1. ferroelectric orthorhombic zirconia: GW (G0W0 from PBEsol) calculated smallest direct gap 5.544 eV [measured: ZrO2 (monoclinic, P21/c): smallest direct gap = 5.3 eV (electron energy loss spectroscopy)]
2. rock-salt KCl in Fm-3m: GW (G0W0 from LDA) calculated smallest direct gap 7.978 eV [measured: band gap = 8.7 eV (single crystal, direct)]